Computed values

fcc iridium (Fm-3m) was studied in PBEsol, where its density of states N(E) averaged over approximately E$_{F}$ ± 0.2 eV equals 0.909 states/eV per atom, its mean Fermi velocity ⟨v$_{F}$⟩ equals 7.924 10⁵ m/s, its Voigt–Reuss–Hill shear modulus equals 245.8 GPa, its polycrystalline Young's modulus (Hill) equals 608.4 GPa, its elastic constant C$_{11}$ equals 648.2 GPa and its elastic constant C$_{12}$ equals 255.9 GPa. In experiments on Ir (Fm-3m), the shear modulus is 210 GPa (fcc), the Young's modulus is 517 GPa (fcc, 293 K, static), the C11 is 580 GPa (single crystal, 300 K) and the C12 is 242 GPa (single crystal, 300 K).
Within PBEsol, Ca$_{2}$PCl (R-3m) is found to have a static refractive index n(0) averaged over directions of 2.397.
Within PBEsol, α-titanium (P6$_{3}$/mmc) (at p = 1.5 GPa) is found to have a density of states N(E) averaged over approximately E$_{F}$ ± 0.2 eV of 1.047 states/eV per atom, a mean Fermi velocity ⟨v$_{F}$⟩ of 2.617 10⁵ m/s, an intraband plasma frequency ω$_{p}$ (isotropic average) of 3.990 eV, an ab-plane unscreened plasma frequency of 3.956 eV, a c-axis unscreened plasma energy of 4.056 eV and a direction-averaged ρλ of 11.24 10⁻¹⁶ Ω m². As measured, Ti (P63/mmc) at ambient pressure has a plasma energy of 2.52 eV (Drude fit by eye to infrared optical constants).
YGaN$_{2}$ (P-4m2) (ε$_{biax}$ = -2% in the (001) plane) was studied in r2SCAN, where its atomic volume equals 14.5 Å³ per atom.
Within PBEsol, V (Im-3m) (at 3 GPa) is found to have an a of 2.945 Å, a calculated density of 6.622 g cm⁻³, a ⟨d$_{NN}$⟩ of 2.551 Å, a distance from vanadium to the closest atom in its first coordination shell of 2.551 Å, a maximum first-shell V–neighbour separation r$_{max}$ of 2.551 Å and a volume strain ε$_{V}$ of -1.470 %. In the lab, V (bcc, Im-3m) at ambient pressure shows a = 3.04 Å. In the lab, V (cubic, Im-3m) at ambient pressure shows a density of 6 g/cm³.
tetragonal strontium dicarbide (I4/mmm) ([110] axis strained uniaxially by -1%) was studied in PBE, where its atomic volume equals 19.2 Å³ per atom. In the lab, unstrained SrC2 (I4/mmm) shows a volume of 19.09 Å³/atom (diffraction).
α-quartz silicon dioxide (ε$_{biax}$ = -1% in the (0001) plane) was studied in mBJ (remark: doubtful), where its m$_{h}$* (harmonic average over directions) equals 4.088 m₀.
CdZn$_{2}$Se$_{2}$Te (P3m1) was studied in PBE0, where its calculated direct band gap equals 2.238 eV.